Simulation summary

Crystal & Symmetry & Case & lab value & Method & Remark & Result \\
\hline
CoRb$_2$CsO$_4$ & I$\bar{4}$m2 & - & - & vdW-DF2 & - & calculated E$_g$ 0.43 eV \\
NiPtFe$_3$Ti & Pm & fixed MnFe$_3$PtNi cell & - & vdW-DF2 & doubtful & mean density of states in a window of roughly ±0.2 eV centred on E$_F$ 0.856 states/eV per atom; near-E$_F$ spin polarization -11.43 %; highest spin magnetic moment among all atomic sites 2.404 Bohr magnetons \\
PbZr$_2$SrBa$_2$O$_9$ & P$\bar{3}$m1 & - & - & GGA-PBEsol & - & m$_e$* 0.64 mₑ \\
Hg$_2$Cd$_3$STe$_4$ & R3m & - & - & GGA-PBEsol & - & K$_0$ 44 GPa \\
GaBPAs & R3m & +2.4% biaxial strain in (0001), no Poisson relaxation & - & HSE & - & calculated E$_g$ 1.57 eV \\
CoNiCl6 & P-31m & +2% uniaxial strain along [0001] & - & rev-vdW-DF2 & - & lattice constant a 5.869 angstrom; c 5.752 angstrom; volumetric mass density 3.197 g/cm³; mean nearest-neighbour (NN) spacing 2.249 angstrom; shortest Co–neighbor distance in the first coordination shell 2.242 angstrom; longest Co–X distance (X = first-shell neighbor) 2.242 angstrom \\
ZnPdSc$_2$ & Fm$\bar{3}$m & - & - & GGA-PBEsol & - & mean density of states in a window of roughly ±0.2 eV centred on E$_F$ 0.640 states/eV per atom; avg. Fermi velocity v$_F$ 4.541 10⁵ m/s \\
Sn2Hg2SeTe3 & R-3m & - & - & r²SCAN & - & lattice constant a 4.338 angstrom; c 42.50 angstrom; volumetric mass density 7.913 g/cm³; mean nearest-neighbour (NN) spacing 3.024 angstrom \\
Sc2NbB6 & P6/mmm & - & - & PET-OMAD-S (machine-learned potential) & - & elastic modulus C$_{44}$ 208.2 GPa; Hill-averaged Poisson ratio 0.124; polycrystalline longitudinal elastic wave velocity v$_l$ 9.864 km s⁻¹; transverse wave speed c$_T$ in a polycrystalline solid 6.463 km s⁻¹; θ$_D$ from the mean sound velocity 997.8 K \\
Mo$_2$MnMgO$_8$ & P2 & +1% biaxial strain in (010), no Poisson relaxation & - & r²SCAN & - & harmonic mean of the directional hole effective masses 1.560 mₑ; highest spin magnetic moment among all atomic sites 4.389 Bohr magnetons; strain-induced change in total energy 2.076 meV per atom; mean in-plane stress σ$_∥$ (positive = tensile) 3.310 GPa \\
InAgAu$_2$ & I4/mmm & fixed Au$_2$CuIn cell & - & MS1 & - & mean density of states in a window of roughly ±0.2 eV centred on E$_F$ 0.257 states/eV per atom; avg. Fermi velocity v$_F$ 14.10 10⁵ m/s \\
Sn$_2$Cd$_2$AsSb$_3$ & C2 & - & - & SG4 & - & volume per atom 32.5 Å3/atom \\
PdTe & F$\bar{4}$3m & - & PdTe (P63/mmc): volume = 21.17 Å³/atom (diffraction) & rSCAN & - & volume per atom 27.0 Å3/atom \\
AlInBSb$_3$ & Cc & - & - & DFT-LDA & - & K$_0$ 62 GPa \\
Pd2Pt4Ge3 & Amm2 & +2% uniaxial strain along [010] & - & r2SCAN+rVV10 & - & mean density of states in a window of roughly ±0.2 eV centred on E$_F$ 0.220 states/eV per atom \\
Mn & Fm$\bar{3}$m & at a pressure of 10 GPa & - & WC & - & mean density of states in a window of roughly ±0.2 eV centred on E$_F$ 1.388 states/eV per atom; avg. Fermi velocity v$_F$ 4.237 10⁵ m/s; enthalpy difference with respect to the P63/mmc structure 21.16 meV per atom \\
AlZn$_2$ & C2/c & - & - & r²SCAN & - & mean density of states in a window of roughly ±0.2 eV centred on E$_F$ 0.280 states/eV per atom \\
BaMgYTaO6 & F-43m & - & - & MACE-MPA-0 (machine-learned potential) & - & volume per atom 13.1 Å3/atom \\
Ba5Mn5O13 & P4/m & on the lattice of Sr5Mn5O13 & - & GGA-PBEsol & - & mean density of states in a window of roughly ±0.4 eV centred on E$_F$ 0.152 states/eV per atom; near-E$_F$ spin polarization 55.72 %; highest spin magnetic moment among all atomic sites 3.059 Bohr magnetons \\
Au$_3$V & Pm$\bar{3}$m & - & - & GGA-PBEsol & - & volume per atom 16.6 Å3/atom \\
PdPtSi$_2$ & P2$_1$/m & (010)-plane biaxial strain: +1.2% & - & PET-OMAD-S (machine-learned potential) & - & volume per atom 14.8 Å3/atom \\
Eu4Sb2O & I4/mmm & +0.8% biaxial strain in the (001) plane & - & GGA-PBEsol & - & strain along the (001) plane normal -0.477 % \\
Al$_2$Ti$_5$C$_3$ & R$\bar{3}$m & - & - & optB88-vdW & - & mean density of states in a window of roughly ±0.2 eV centred on E$_F$ 0.342 states/eV per atom \\
Zn$_4$Ag$_3$Mn & P4/mmm & - & - & optPBE-vdW & - & calculated E$_g$ 0.00 eV \\
Hg$_4$PbMg$_2$Se$_7$ & R3m & at a pressure of 2 GPa & - & SG4 & - & volume per atom 28.2 Å3/atom \\
Ta3W3Ti2 & Immm & - & - & GGA-PBEsol & without LO-TO splitting & highest optical phonon frequency at Γ 247 1/cm \\
Fe2Pt7 & P-31m & - & - & DFT-LDA & - & mean density of states in a window of roughly ±0.2 eV centred on E$_F$ 1.016 states/eV per atom; near-E$_F$ spin polarization -21.84 %; highest spin magnetic moment among all atomic sites 3.023 Bohr magnetons \\
Zn$_4$S$_3$Te & R3m & at a pressure of 4 GPa & - & HSE & - & volume per atom 21.0 Å3/atom \\
Al$_{10}$WTi & P312 & (0001)-plane biaxial strain: +1% & - & SCAN+rVV10 & doubtful & highest spin magnetic moment among all atomic sites 0.733 Bohr magnetons \\
YFeIrSi2 & I-4m2 & +2% biaxial strain in the (001) plane & - & r²SCAN & - & volume per atom 16.1 Å3/atom \\
C$_8$H$_6$N$_2$O$_2$Se$_4$ & P$\bar{1}$ & - & - & EV93 & - & harmonic mean of the directional hole effective masses 0.540 mₑ \\
Sr2ZrTiO6 & C2/m & - & - & SOGGA11 & doubtful & harmonic mean of the directional hole effective masses 1.827 mₑ \\